{"formula": "rhombohedral BN", "case": "uniaxial [11-20] strain of -1%", "xc": "DD-RSH-CAM", "calculated smallest direct gap [eV]": 7.316, "measured": "BN (hexagonal (layered), P63/mmc): smallest direct gap 6.42 eV (film, 300 K, photocurrent excitation spectroscopy)"}
{"formula": "rhombohedral Pb2Cd2SSe3", "sg": "R3m", "xc": "HSEsol", "calculated smallest direct gap [eV]": 1.118}
{"formula": "SrCaGe2TeS3", "sg": "Pm", "xc": "rev-vdW-DF2", "calculated smallest direct gap [eV]": 1.248}
{"formula": "wurtzite SiC", "case": "[1-100], [0001] shear strain component = +1.5%", "xc": "B3LYP", "calculated smallest direct gap [eV]": 5.771, "measured": "unstrained SiC (cubic, F-43m): smallest direct gap 6.0 eV (300 K)"}
{"formula": "tetragonal RbNa4CuO2Se", "sg": "P4/mmm", "case": "same cell size and shape as KNa4CuO2Se", "xc": "r2SCAN+D3(BJ)", "calculated smallest direct gap [eV]": 2.103}
{"formula": "monoclinic W2SnS3Se3", "sg": "Cm", "case": "-1.6% biaxial strain parallel to (001)", "xc": "r2SCAN50", "calculated smallest direct gap [eV]": 2.812}
{"formula": "rhombohedral RbSnSb", "sg": "R3m", "xc": "HSE06 hybrid DFT", "calculated smallest direct gap [eV]": 0.704}
{"formula": "orthorhombic Mg2Cd2SeTe3", "sg": "Fmm2", "xc": "optPBE-vdW", "calculated smallest direct gap [eV]": 1.266}
{"formula": "monoclinic Bi2Ge2O7", "sg": "C2/m", "case": "same cell size and shape as Bi2Si2O7", "xc": "HLE17", "calculated smallest direct gap [eV]": 2.927}
{"formula": "tetragonal ScAlN2", "sg": "P4/mmm", "case": "P = 1.5 GPa", "xc": "HSE06 hybrid DFT", "calculated smallest direct gap [eV]": 1.807}
{"formula": "trigonal Al2BP2As", "sg": "P3m1", "xc": "HSE06 hybrid DFT", "calculated smallest direct gap [eV]": 2.081}
{"formula": "cubic NaTaF6", "sg": "Fm-3m", "xc": "B3PW91", "calculated smallest direct gap [eV]": 8.759}
{"formula": "tetragonal BaCu2S2", "sg": "I4_1/amd", "case": "-3% biaxial strain parallel to (001)", "xc": "r2SCAN+D3(BJ)", "calculated smallest direct gap [eV]": 1.687, "measured": "unstrained BaCu2S2 (α, Pnma): band gap 2.3 eV"}
{"formula": "tetragonal BaWS4", "sg": "I4_1/a", "xc": "HSE06 hybrid DFT", "calculated smallest direct gap [eV]": 2.431}
{"formula": "Sr3Sc4O9", "sg": "R-3", "xc": "GGA-PBEsol", "calculated smallest direct gap [eV]": 3.659}
{"formula": "rhombohedral LiFe2IO6", "sg": "R3", "xc": "LDA+U", "calculated smallest direct gap [eV]": 1.787}
{"formula": "Na4Au2PSb", "sg": "Amm2", "xc": "GW (G₀W₀@r2SCAN)", "calculated smallest direct gap [eV]": 0.778}
{"formula": "rhombohedral Cd3Zn2S4Se", "sg": "R3m", "case": "uniaxial [11-20] strain of -0.5%", "xc": "PBE0+SOC", "calculated smallest direct gap [eV]": 2.251, "energy relative to the unstrained cell [meV/atom]": 0.116, "uniaxial stress, positive in tension [GPa]": -0.306}
{"formula": "MgSiO3 post-perovskite", "sg": "Cmcm", "case": "-2% uniaxial strain along [010]", "xc": "HSE06 hybrid DFT", "calculated smallest direct gap [eV]": 7.187, "measured": "unstrained MgSiO3 (enstatite, Pbca): band gap 8.8 eV (300 K, normal-incidence specular reflectance)"}
{"formula": "In2Ga2Se3Te", "sg": "Cm", "case": "+2% biaxial strain in the (100) plane", "xc": "r2SCAN+rVV10", "calculated smallest direct gap [eV]": 0.484}
{"formula": "La6MoO12", "sg": "R-3", "case": "+1.5% biaxial strain in the (10-10) plane, other dimensions held", "xc": "HSEsol", "calculated smallest direct gap [eV]": 3.761}
{"formula": "BiInO3", "sg": "Pna21", "xc": "HSE06 hybrid DFT", "calculated smallest direct gap [eV]": 4.365}
{"formula": "tetragonal NaAlHfO4", "sg": "I-4", "case": "same cell size and shape as NaAlVO4", "xc": "TM", "calculated smallest direct gap [eV]": 4.629}
{"formula": "rhombohedral ZrSHCl", "sg": "R3m", "case": "uniaxial [1-100] strain of +2.4%", "xc": "DD-r2SCANH", "calculated smallest direct gap [eV]": 3.349}
{"formula": "cubic Cs2KAlF6", "sg": "Fm-3m", "case": "same cell size and shape as Cs2KSbF6", "xc": "PBE0", "calculated smallest direct gap [eV]": 8.311}
{"formula": "orthorhombic Mg3ZnSe4", "sg": "Amm2", "case": "(010) plane strained biaxially by +2%, remaining dimensions unchanged", "xc": "DD-r2SCANH", "calculated smallest direct gap [eV]": 3.804}
{"formula": "rhombohedral RbBrCl2", "sg": "R-3m", "case": "same cell size and shape as CsBrCl2", "xc": "PBE0", "calculated smallest direct gap [eV]": 4.785}
{"formula": "tetragonal Au2BrI", "sg": "P-42_1m", "case": "uniaxial [110] strain of +0.5%", "xc": "HSE06+D3(BJ)", "remark": "doubtful: it relaxed to a cell whose proportions differ from the given one's by over 8%", "calculated smallest direct gap [eV]": 2.712, "energy relative to the unstrained cell [meV/atom]": 0.037, "uniaxial stress, positive in tension [GPa]": 0.081}
{"formula": "TlAsSe2", "sg": "R3m", "case": "on the lattice of TlAsTe2", "xc": "GGA-PBEsol", "calculated smallest direct gap [eV]": 0.892}
{"formula": "trigonal MgZn2Se2Te", "sg": "P3m1", "xc": "MN12-SX", "calculated smallest direct gap [eV]": 1.444}
{"formula": "trigonal Cd3ZnTe4", "sg": "P3m1", "xc": "GW (G₀W₀@HSE06)", "calculated smallest direct gap [eV]": 1.901}
{"formula": "triclinic Pb2Hg4Se3S3", "sg": "P1", "case": "+1% biaxial strain parallel to (001)", "xc": "DD-r2SCANH", "calculated smallest direct gap [eV]": 2.224}